Calculated properties

Calculations on LaNi2Sn2 [P4/nmm] with DFT-PBE yield a unit cell dimension a of 4.491 Å and a unit cell dimension c of 10.21 Å.
Calculations on TaW [Cmmm] (-1.5% uniaxial strain along [010]) with EAM (force field) yield an average volume per atom of 16.7 Å3/atom.
Calculations on hexagonal diamond tin with DFT-PBEsol (remark: doubtful) yield a DOS near EF (about ±0.2 eV) of 0.052 states/eV per atom.
With r2SCAN+D4, we obtain for zincblende gallium antimonide (on the lattice of GaBi) a polycrystalline P-wave velocity of 3.768 km/s, a transverse elastic wave velocity in the polycrystal of 2.426 km/s and a Debye temperature from elastic constants of 250.8 K. Experimentally, unstrained GaSb (F-43m) has a longitudinal speed of sound of 4.3 km/s and a transverse speed of sound of 2.52 km/s. Experimentally, unstrained GaSb (sphalerite, F-43m) has a Debye temperature of 265.5 K (from elastic constants, from elastic moduli, at 0 K).
With PBE+D3(BJ), we obtain for BiSbSTe2 [R3m] (-2.4% biaxial strain in the (0001) plane) an electron effective mass of 0.14 m_0.
With DFT-PBE, we obtain for high-temperature clinoenstatite (MgSiO3) [C2/c] (-0.5% uniaxial strain along [100]) a total energy per atom referenced to zero strain of 0.134 meV/atom and a uniaxial stress (+ tensile, − compressive) of -0.646 GPa.
With DFT-PBEsol, we obtain for Ti2N2O [Cmc21] a Debye temperature from elastic constants of 414.6 K.
Calculations on grattarolaite (Fe3PO7) (+1.2% biaxial strain in the (0001) plane) with PET-OMat-S (machine-learned potential) (remark: not the ground state) yield a total energy per atom referenced to zero strain of 1.850 meV/atom and a mean in-plane stress σ∥ (positive = tensile) of 2.100 GPa.
With DFT-PBEsol, we obtain for ordered KTa0.5Nb0.5O3 [P4/mmm] (+0.5% biaxial strain in the (110) plane) a lowest zone-center optical phonon frequency (negative if imaginary) of -171.7 1/cm.
With DFT-PBEsol, we obtain for CaPbTi2O6 [P4/mmm] (at 8 GPa) an average volume per atom of 11.2 Å3/atom.
Calculations on SiGe7 [Cm] (-1% biaxial strain in the (010) plane) with DFT-r2SCAN yield a maximum first-shell bond length around germanium of 2.450 Å and a strain along the (010) plane normal of 0.423 %.
With DFT-PBE, we obtain for ordered Sc0.625Al0.375N [Pm] (Pm order with 33% unlike pairs) a formation enthalpy of -1.57 eV/atom.
With DFT-PBEsol, we obtain for TaV2NbSi4 [Pmmm] (at 4 GPa) a unit cell dimension a of 3.359 Å, a unit cell dimension b of 4.356 Å, a unit cell dimension c of 7.535 Å, a D_calc of 7.352 g/cm^3 and a mean nearest-neighbor separation of 2.523 Å.
With SevenNet-l3i5 (machine-learned potential), we obtain for Ag3Ni2In [P-6m2] an average volume per atom of 16.5 Å3/atom.
With PBE+D3(BJ), we obtain for HfZrS3Se [P3m1] (+2% uniaxial strain along [0001]) an average strain perpendicular to the loading direction of -0.090 %.
With DFT-PBEsol, we obtain for PdNi3 [Cmmm] (-3.6% biaxial strain in the (100) plane) an average volume per atom of 11.2 Å3/atom.
Calculations on ordered PbS0.25Se0.75 [P4/mmm] (-1.5% uniaxial strain along [001]) with DFT-PBE yield an average volume per atom of 28.9 Å3/atom.
Calculations on NbWMoS6 [Cm] (+3% biaxial strain in the (010) plane) with DFT (LDA) yield a DOS near EF (about ±0.2 eV) of 0.310 states/eV per atom.
With DFT-PBEsol, we obtain for Fe6CuSn4 [R-3m] (at 20 GPa) a DOS near EF (about ±0.4 eV) of 0.701 states/eV per atom, a spin polarisation near the Fermi level of -34.01 % and a max. atomic spin moment ms of 1.909 Bohr magnetons.
With DFT-PBE, we obtain for ZrTi4V2N7 [R3m] (+1% biaxial strain in the (0001) plane) an average volume per atom of 9.8 Å3/atom.
With PBE+D3(BJ), we obtain for GaSe [P-6m2] (-1.2% uniaxial strain along [11-20]) a total energy per atom referenced to zero strain of 1.032 meV/atom and a uniaxial stress (+ tensile, − compressive) of -1.058 GPa.
With DFT-r2SCAN, we obtain for Sr3Zr2O7 [I4/mmm] a formation enthalpy of -3.46 eV/atom.
With MACE-MPA-0 (machine-learned potential), we obtain for ReSbBr [P-6m2] (remark: doubtful: it includes the strain energy of another functional's geometry) a formation enthalpy of 0.46 eV/atom.
With DFT-r2SCAN, we obtain for PbZn2PSb [P4mm] (at 3 GPa) a DOS near EF (about ±0.2 eV) of 0.390 states/eV per atom.
Calculations on HfTi3O8 [P-4m2] (+0.5% biaxial strain in the (100) plane) with GFN1-xTB (tight binding) yield a total energy per atom referenced to zero strain of -0.537 meV/atom and a mean in-plane stress σ∥ (positive = tensile) of -1.029 GPa.
Calculations on ordered GaP0.25As0.75 [R3m] (+1% biaxial strain in the (0001) plane, other dimensions held) with PET-OMat-S (machine-learned potential) yield a total energy per atom referenced to zero strain of 2.313 meV/atom and a mean in-plane stress σ∥ (positive = tensile) of 1.551 GPa.
With DFT-PBE, we obtain for PdNiGeSi [Pm] (+3% biaxial strain in the (001) plane) a unit cell dimension a of 5.831 Å, a unit cell dimension b of 3.451 Å, a unit cell dimension c of 5.883 Å, a D_calc of 7.457 g/cm^3, a mean nearest-neighbor separation of 2.397 Å and a shortest Ge–neighbor distance in the first coordination shell of 2.446 Å.
Calculations on AsTe2I [Pmma] (on the lattice of AuTe2I) with DFT-PBEsol yield a DOS near EF (about ±0.2 eV) of 0.586 states/eV per atom.
With MEAM (force field), we obtain for hcp rhodium (at 3 GPa) an average volume per atom of 13.6 Å3/atom. As measured, Rh (Fm-3m) at ambient pressure has a volume of 13.75 Å³/atom (diffraction).
With DFT-PBEsol, we obtain for CoFe [Cmm2] (+4.5% biaxial strain in the (010) plane, other dimensions held) a DOS at EF of 1.080 states/eV per atom, a spin polarisation near the Fermi level of -66.47 %, a max. atomic spin moment ms of 2.619 Bohr magnetons and a mean in-plane stress σ∥ (positive = tensile) of 18.21 GPa. As measured, unstrained CoFe (Pm-3m) has an ordered moment of 2.9 μB (for Fe).
Calculations on AlZn [Pmma] with CHGNet 0.3.0 (machine-learned potential) (remark: without LO-TO splitting) yield a highest-frequency Γ mode without LO–TO splitting of 261 1/cm.
Calculations on Mo2VN3 [P-6] with DFT-PBEsol yield a DOS near EF (about ±0.2 eV) of 0.827 states/eV per atom.